BaZrF6 [Cmme], (110) surface, 9.5 Å film by r²SCAN => surface energy 0.4 J/m²
MnGaGe [P4/nmm], V substituting for Ga, 1 in 8 by r2SCAN+rVV10 (remark: doubtful: it includes the strain energy of another functional's geometry) => substitution energy -0.2 eV
rhombohedral Sc₅C [#166], (112̄0) surface, film thickness 8.1 Å by GGA-PBEsol => calculated band gap 0.0 eV
tetragonal WCo₂Ni [#139] by EAM (force field) (remark: doubtful: it relaxed to a cell whose proportions differ from the given one's by over 8%; without LO-TO splitting) => top optical phonon 289 cm⁻¹
monoclinic In₃Ga₂AlAs₆ [#3] by HSE => calculated widest gap near the Fermi level 0.905 eV, calculated gap between filled and empty levels 0.905 eV
trigonal HgZn₂Te₃ [#156], (112̄0) surface, film thickness 8.8 Å by r²SCAN => ionization potential 5.4 eV
rhombohedral Ta₂Co₃Ru [#166] by r²SCAN => density of states within about 0.4 eV of the Fermi level 0.988 states/eV per atom, spin polarisation near the Fermi level -12.73 %, largest spin moment on one atom 1.505 μB
rhombohedral polonium, (101̄1) surface, film thickness 13.1 Å by GGA-PBEsol => surface energy 0.2 J/m²
cubic MoMnAs [#216] by HSE (remark: doubtful: the gap is so narrow that the bands may be crossed or inverted) => calculated smallest direct gap 0.734 eV
α-stannous oxide [#129] by DFT-LDA => density of states within about 0.4 eV of the Fermi level 0.051 states/eV per atom
trigonal MgZn₂SeTe₂ [#156], substitutional arsenic impurity at the tellurium site (next to 3 Mg and 1 Zn), substitution level 1/18 by MACE-MPA-0+D3(BJ) (machine-learned potential) => substitution energy 1.0 eV
In4GaAs4Sb [Cm] by GGA-PBEsol => elastic Debye temperature 239.8 K
rhombohedral V₃Cr₃Ge₂ [#155] by MACE-MPA-0 (machine-learned potential) => volume 13 Å³ per atom
triclinic In₆GaP₄As₃ [#1], substitutional germanium impurity at the phosphorus site (site 1 of 4), substitution level 1/8 by r²SCAN => lattice constant a 4.176 Å, lattice constant b 5.959 Å, lattice constant c 15.21 Å, mean distance from the doped site to its 4 nearest neighbours 2.565 Å, change in volume per atom 0.884 %
monoclinic Cs₂Rb₂TeSSe₄ [#8] by MS0 => energy of mixing from Rb4TeSSe4 and Cs4TeSSe4 in the Cm structure 5.538 meV/atom
cubic MgZrPdZn [#216], (110) surface, film thickness 18.3 Å by TM => work function 3.9 eV
rhombohedral Ca₂Pd₃Zn [#166] by vdW-DF3-opt1 => density of states within about 0.4 eV of the Fermi level 0.345 states/eV per atom
FeRhCu2 [I-4m2] by GGA-PBEsol => lattice constant a 3.674 Å, lattice constant c 7.142 Å
monoclinic Ta₄W₄Mo₃ [#12], (100) surface, film thickness 14.3 Å by GGA-PBEsol => surface energy 3.4 J/m²
tetragonal zinc diarsenide [#96] by PBEsol+D3(BJ) => calculated smallest direct gap 0.885 eV [measured: ZnAs2 (monoclinic, P21/c): band gap = 1.05 eV (exciton optical spectroscopy)]
YFeGe2 [R-3m], neutral Y vacancy, 32-atom cell by r²SCAN (remark: not the ground state; doubtful) => net spin moment of the cell 18.02 μB
triclinic Ag₃Br₂Cl₂ [#2], substitutional iodine impurity at the bromine site, substitution level 1/10 by r2SCAN+SOC (remark: doubtful: it includes the strain energy of another functional's geometry) => substitution energy 0.3 eV
monoclinic LaZnAl [#12] by HSE => density of states within about 0.2 eV of the Fermi level 0.353 states/eV per atom
tetragonal Ag₃Cu₂ [#139], (110) surface, film thickness 7.9 Å by optPBE-vdW => work function 4.6 eV
Mo2SSe2Te [P-6m2], neutral Mo-on-Se antisite (site 1 of 2), 36-atom cell, from the pure elements by r²SCAN (remark: doubtful: it includes the strain energy of another functional's geometry) => defect formation energy 4.6 eV
alpha-V2O5 [Pmmn], P substituting for O (1-fold site), 1 in 20 by r²SCAN => lattice constant a 3.521 Å, lattice constant b 12.17 Å, lattice constant c 4.359 Å, mean distance from the doped site to its nearest neighbour 1.511 Å, change in volume per atom 4.669 %
double perovskite Ca₂ScSbO₆, substitutional bismuth impurity at the antimony site, substitution level 1/4 by r²SCAN => lattice constant a 5.510 Å, lattice constant b 5.675 Å, lattice constant c 9.627 Å, mean distance from the doped site to its 6 nearest neighbours 2.080 Å, change in volume per atom 1.411 %
trigonal Ba₃Se₂Po [#164] by HISS+SOC => calculated band gap 1.6 eV
Co3PdNi2 [P3m1], (11-20) surface, 6.3 Å film by r2SCAN+rVV10 => density of states within about 0.2 eV of the Fermi level 0.841 states/eV per atom, spin polarisation near the Fermi level -65.30 %, largest spin moment on one atom 2.173 μB
tetragonal TiAu₅Zn₄ [#123] by r²SCAN => spin polarisation near the Fermi level 11.77 %
SrGaAlSe4 [P4/nbm], (101) surface, 7.2 Å film by r2SCAN+rVV10 => electron affinity 3.5 eV
LaNiSnSi [Cmcm], (001) surface, 6.5 Å film by r²SCAN => surface energy 1.1 J/m²